Simulation summary

With optB88-vdW, we obtain for rhombohedral RhPt$_2$Al$_4$ [R$\bar{3}$m] a calculated E$_{gap}$ of 0.0 eV.

With HSEsol, we obtain for the (11-20) surface of HfTiN [P3m1] (12.4 Å film) a calculated E$_{gap}$ of 0.0 eV.

Calculations on TiNb5Co8Ag2 [P2/m] with DFT (r2SCAN) yield a calculated E$_{gap}$ of 0.0 eV.

With hybrid DFT (HSE06), we obtain for the (010) surface of Na2TlAs [P21/m] (4.5 Å film) a calculated E$_{gap}$ of 1.0 eV.

With DFT (LDA), we obtain for a tetragonal AgCd$_2$AlS$_4$(100) slab [I$\bar{4}$2m] (5.7 Å film) a calculated E$_{gap}$ of 1.3 eV.

With TASK, we obtain for orthorhombic Cu$_2$HgSiSe$_2$Te$_2$ [Aem2] a calculated E$_{gap}$ of 0.9 eV.

With TASK, we obtain for a film with its surfaces parallel to the (0001) planes of Au$_2$Ag$_3$ (about 12 Å thick ({111} on the underlying cubic axes), with Pd for the outermost Ag) a calculated E$_{gap}$ of 0.0 eV.

Calculations on Cu4MnTe2Se2 [C2] with DFT (r2SCAN) yield a calculated E$_{gap}$ of 0.0 eV.

With DFT (PBEsol), we obtain for a tetragonal Pt$_3$Au(110) slab [P4/mmm] (3.9 Å film) a calculated E$_{gap}$ of 0.0 eV.

Calculations on the (11-20) surface of PrAlH6 [R-3m] (15.7 Å film) with hybrid DFT (HSE06) yield a calculated E$_{gap}$ of 3.0 eV.

With DFT (PBEsol), we obtain for the (110) surface of Zr6C3N2 [C2/m] (4.7 Å film) a calculated E$_{gap}$ of 0.0 eV.

In the lab, LaBr3 (P63/m) shows a band gap of 5.9 eV. Calculations on hexagonal LaBr$_3$ with hybrid DFT (HSE06) yield a calculated E$_{gap}$ of 4.7 eV.

With hybrid DFT (HSE06), we obtain for a tetragonal TaSiP(100) slab [P4/nmm] (5.1 Å film) a calculated E$_{gap}$ of 0.0 eV.

With hybrid DFT (HSE06), we obtain for a cubic CaLaAuZn(110) slab [F$\bar{4}$3m] (10.3 Å film) a calculated E$_{gap}$ of 0.0 eV.

With hybrid DFT (HSE06), we obtain for a monoclinic RbO$_3$(010) slab [P2$_1$/c] (11.3 Å film) a calculated E$_{gap}$ of 0.5 eV.

Calculations on a tetragonal V$_5$Al$_3$(100) slab [I4/mmm] (9.1 Å film) with r2SCAN+D3(BJ)-ATM yield a calculated E$_{gap}$ of 0.0 eV.

Calculations on YRu4Sn6 [I-42m] with PBEsol+DMFT yield a calculated E$_{gap}$ of 0.0 eV.

Calculations on a tetragonal SrInN(100) slab [P4/nmm] (3.8 Å film) with hybrid DFT (HSE06) yield a calculated E$_{gap}$ of 1.1 eV.

With sX-LDA, we obtain for trigonal Al$_2$Si$_2$P$_3$Br$_3$ [P31m] a calculated E$_{gap}$ of 2.6 eV.

With hybrid DFT (HSE06), we obtain for monoclinic La$_3$Cu$_2$Zn$_7$ [C2/m] a calculated E$_{gap}$ of 0.0 eV.

Calculations on a rhombohedral Na$_4$CdAs$_2$(11$\bar{2}$0) slab [R$\bar{3}$m] (10.2 Å film) with HISS yield a calculated E$_{gap}$ of 1.3 eV.

With hybrid DFT (HSE06), we obtain for the (100) surface of Ti2RuCoSi2 [Pmn21] (5.7 Å film) a calculated E$_{gap}$ of 0.0 eV.

Calculations on a tetragonal SrScAs(100) slab [P4/nmm] (6.4 Å film) with DFT (PBEsol) yield a calculated E$_{gap}$ of 0.0 eV.

Calculations on a film with its surfaces parallel to the (001) planes of AuAgIn (about 9 Å thick) with mBEEF yield a calculated E$_{gap}$ of 0.0 eV.

Calculations on the (10-11) surface of Li6UO6 [R-3m] (15.5 Å film) with hybrid DFT (HSE06) yield a calculated E$_{gap}$ of 4.1 eV.

Calculations on La2Hf2O5Se2 [I4/mmm] with hybrid DFT (HSE06) yield a calculated E$_{gap}$ of 2.8 eV.

Calculations on a film with its surfaces parallel to the (010) planes of Ru$_2$Si (about 8 Å thick, with W for the outermost Ru) with hybrid DFT (HSE06) yield a calculated E$_{gap}$ of 0.0 eV.

With DFT (PBEsol), we obtain for orthorhombic Th$_2$Tl$_2$Au$_2$SeS$_5$ [Amm2] a calculated E$_{gap}$ of 1.5 eV.

With hybrid DFT (HSE06), we obtain for rhombohedral La$_3$ScO$_6$ [R3] a calculated E$_{gap}$ of 5.6 eV.

With hybrid DFT (HSE06), we obtain for a tetragonal Ni$_6$SbTe$_2$(100) slab [I4mm] (7.5 Å film) a calculated E$_{gap}$ of 0.0 eV.

Calculations on a tetragonal W$_2$CoPt(100) slab [I4/mmm] (7.5 Å film) with HSE03+SOC yield a calculated E$_{gap}$ of 0.0 eV.

With PBE0, we obtain for trigonal MgLaCuAs$_2$ [P3m1] a calculated E$_{gap}$ of 1.6 eV.